Simulation summary

Compound; Symmetry; Theory; Volume [Å³/atom]; experimental value
yttrium monosulfide; Immm; DFT (PBE); 21.1; YS (Fm-3m): volume 20.65 Å³/atom (diffraction)
K2HgO2; I4/mmm; MACE-MPA-0 (machine-learned potential); 22.7; volume 21.47 Å³/atom (diffraction)
MgGeAs2; Pna21; PET-OMat-S (machine-learned potential); 25.6; -
YScN2; P4/mmm; PET-OMat-S+D3(BJ) (machine-learned potential); 12.9; -
SnSiO4; C2221; DFT (PBEsol); 16.2; -
PbF2; Fm-3m; DFT (PBEsol); 17.1; volume 17.46 Å³/atom (diffraction)
MnFe2; P-3m1; DFT (PBE); 11.3; -
HfGeZrTiO8; P2; DFT (PBE); 12.9; -
CsKAgInBr6; F-43m; DFT-LDA; 31.0; -
BiSbSeTe2; P21/m; MACE-MPA-0+D3(BJ) (machine-learned potential); 31.1; -
ScBS3; R-3c; DFT (PBE); 19.5; -
TaNb5CN2; Cm; DFT (PBE); 13.7; -
LaMnRuSi2; I-4m2; DFT (PBEsol); 17.0; -
InSc2Al2N5; C2/m; DFT (PBE); 10.7; -
Pd2AsP3; P1; DFT (PBEsol); 17.2; -
Ga5N3As2; Cm; PET-OMat-S (machine-learned potential); 16.0; -